crystal  symmetry  system  theory  remark  result  expt.
wurtzite Si0.5Ge0.5  #186  +2.4% biaxial strain in the (11-20) plane, other dimensions held  Tersoff (force field)  without LO-TO splitting  maximum zone-center phonon frequency (no LO-TO splitting) 427 cm-1  Si0.5Ge0.5 (diamond-type random alloy, Fd-3m): highest zone-centre phonon 490 cm⁻¹ (film, 300 K, Raman scattering)
WNbCrN3  #44  -  DFT (PBEsol)  -  calculated density 10.54 g/cc; mean NN distance 2.074 angstrom; length of lattice vector a 2.993 angstrom; lattice parameter b 4.225 angstrom; unit-cell parameter c 9.236 angstrom; mean W-site bond distance (CN = 6) 2.164 angstrom  -
ordered WGe0.5Si1.5  #65  -  r2SCAN meta-GGA  -  volume per atom 14 Å3/atom  -
Bi3TeSe2  #164  -1.5% biaxial strain in the (0001) plane  PET-OMat-S+D3(BJ) (machine-learned potential)  -  strain-induced change in total energy 1.686 meV/atom; avg. in-plane stress (+ = tension) -0.571 GPa  -
YN  #187  -  DFT (PBEsol)  -  formation enthalpy -1.4 eV atom⁻¹  YN (fcc, Fm-3m): formation enthalpy -71.5 kcal/mol (298 K)
ordered W0.5Mo0.5Ge0.5Si1.5  #6  +2% biaxial strain in the (001) plane  PET-MAD-S 1.6 (machine-learned potential)  -  strain-induced change in total energy 14.63 meV/atom; avg. in-plane stress (+ = tension) 8.312 GPa  -
TaNiAl2  #119  +3% uniaxial strain along [110]  EAM (force field)  doubtful: it relaxed to a cell whose proportions differ from the given one's by over 8%  strain-induced change in total energy 2.671 meV/atom; σ (uniaxial, tension positive) 1.784 GPa  -
ZrMoS4  P-6m2  -  r2SCAN+rVV10  -  volume per atom 20 Å3/atom  -
Ru4GePb  #174  -  PET-OMat-S (machine-learned potential)  -  volume per atom 16 Å3/atom  -
Fe3Pd5  #25  -  PW91  -  calculated band gap Eg 0.0 eV  -
rock-salt AgCl  Fm-3m  started as rocksalt  DFT (PBEsol)  -  total (electronic + ionic) dielectric constant 12  static permittivity 12.3 (rock salt (B1), at 1 MHz)
ordered GaP0.375As0.625  #3  -1.5% uniaxial strain along [100]  DFT (PBEsol)  -  hole conductivity effective mass (directional harmonic mean) 0.133 m₀; strain-induced change in total energy 2.016 meV/atom; σ (uniaxial, tension positive) -1.900 GPa  -